DFT results

In the lab, PtSb2 (Pa-3) shows a formation enthalpy of -159.6 kJ/mol (powder, high-temperature direct synthesis calorimetry). Within DFT (PBEsol), pyrite-type PtSb2 (Pa-3) is found to have a formation enthalpy of -0.50 eV per atom.